First-principles data

Ce2MgSi2 (space group P4/mbm) / PBEsol / electronic DOS in a window of about ±0.4 eV centered on the Fermi energy 3.266 states/eV per atom / largest on-site spin moment 0.499 μ_B [observed: ordered moment = 1.4 μB (for Ce, at 2 K, by neutron diffraction, on a single crystal)]